We ran LDA on In₃AlGaN₂As₃ (Cm, No. 8) and found that its alloy formation enthalpy from the Cm parent compounds In₃Al₂N₂As₃ and In₃Ga₂N₂As₃ is -12.79 meV per atom.

When NaInS2 (R-3m) is calculated with r2SCAN, the cell volume per atom is 20.9 Å3/atom. When NaInS2 (R-3m) is measured, the volume is 20.76 Å³/atom (diffraction).

When a MnP-type zirconium monotelluride(100) slab (Pnma, No. 62) (3.7 Å slab) is calculated with PBE, the surface energy γ is 1.21 J m-2.

When the (010) surface of HfZrO₄ (HZO) (P2₁/m, No. 11) (5.4 Å slab) is calculated with PBE (remark: doubtful: it includes the strain energy of another functional's geometry), the surface energy γ is 1.49 J m-2.

When Nb substituting for V in VWN2 (Imm2) (1 in 8) is calculated with r2SCAN+rVV10 (remark: doubtful: it includes the strain energy of another functional's geometry), the substitution energy E_sub is 0.53 eV.

We ran PBE on SnSi₃ (I4̄2d, No. 122) (remark: doubtful: the cell and its end members may not have kept one structure) and found that its mixing enthalpy (reference states: Sn and Si, both in space group I41/amd) is 112.6 meV per atom.

We ran PET-OMAD-S (machine-learned potential) on BIn₃Sb₂As₂ (Amm2, No. 38) and found that its polycrystalline shear wave velocity is 1.950 km/s and its θD from elastic constants is 217.3 K.

We ran PBE on a rock-salt titanium nitride(001) slab (12.7 Å slab) and found that its density of electronic states g(E) within roughly 0.2 eV on either side of the Fermi level is 0.367 states/eV per atom.